Computed values

r²SCAN gives rhombohedral Al2Zr5C3 (space group R-3m) (uniaxially strained by -3% along [11-20]) a mean atomic volume of 16.3 Å3/atom. rigid-ion Morse (force field) predicts that monoclinic ordered Mg0.5Zn0.5O (space group Pm) ((001) in-plane biaxial strain of -2.25%) has a mean atomic volume of 11.6 Å3/atom. GGA-PBEsol gives monoclinic ordered Ge0.625Si0.375 (space group Cm) ((001) in-plane biaxial strain of +2%) a mean atomic volume of 22.4 Å3/atom. MACE-MPA-0 (machine-learned potential) predicts that hexagonal Tl2Sr (space group P6_3/mmc) has a mean atomic volume of 32.2 Å3/atom. Experiment gives it a volume of 30.53 Å³/atom (diffraction).